Simulation summary

crystal  symmetry  functional  elastic shear modulus [GPa]  E-modulus [GPa]  measured
monoclinic MgBF5  #15  r2SCAN+rVV10  27  66  -
Tl2O3  Ia-3  r2SCAN+rVV10  34  94  -
AlCr2B2 MAB phase  -  DFT-r2SCAN  183  423  -
triclinic VMn2SbO6  #1  r2SCAN+U  58  156  -
orthorhombic AuMg2Sr  #63  DFT-r2SCAN  21  53  -
scheelite-type silver pertechnetate  #88  DFT-r2SCAN  14  37  -
monoclinic AlIn3N4  #8  DFT-r2SCAN  68  177  -
tetragonal Mn2NdBaO5  #123  DFT-r2SCAN  78  196  -
trigonal Rb3YB2O6  #164  DFT-r2SCAN  21  55  -
orthorhombic AlCu2Se3  #44  r2SCAN+rVV10  24  64  -
Nb4AlC3  P63/mmc  DFT-r2SCAN  154  376  shear modulus = 127 GPa, Young's modulus = 306 GPa
hexagonal GaV3C2  #194  DFT-PBEsol  155  377  -
cubic TiHf3C4  #221  DFT-r2SCAN  191  455  -
orthorhombic Ti2PbSrO6  #38  DFT-r2SCAN  65  163  -
tetragonal CoCeSi  #129  DFT-r2SCAN  41  103  -
Sc3Cu3Sb4  I-43d  DFT-r2SCAN  47  120  -
tetragonal YPbO  #129  DFT-r2SCAN  32  84  -
HfPt2  Cmcm  DFT-r2SCAN  61  168  -
tetragonal ZnNa2Cl2F2  #139  r2SCAN+rVV10  24  62  -
hexagonal GeSb2Te4  R-3m  r2SCAN+D4  22.6  54.4  -
orthorhombic Ti6SiN4  #63  DFT-r2SCAN  133  333  -
trigonal Zr3HfN2  #164  DFT-r2SCAN  82  210  -
Pb3SnS4  Pm-3m  r2SCAN+rVV10  33  83  -
TaAlB  Cmcm  DFT-r2SCAN  139  341  -
monoclinic CdCu2SiTe2S2  #5  DFT-r2SCAN  27  70  -
orthorhombic Ti2YO5  #31  r2SCAN+U  51  131  -
orthorhombic Al7Pt4Ca3  #71  DFT-r2SCAN  50  123  -
KMgSb  P4/nmm  DFT-PBEsol  15  38  -
cubic Ti7InN8  #225  DFT-r2SCAN  168  419  -
matlockite-type lead fluorobromide  -  r2SCAN+rVV10  20  53  -
triclinic MoTi5Mg4O16  #1  DFT-r2SCAN  62  161  -
trigonal lanthanum oxyselenide (La2O2Se)  #164  r2SCAN+rVV10  52  133  -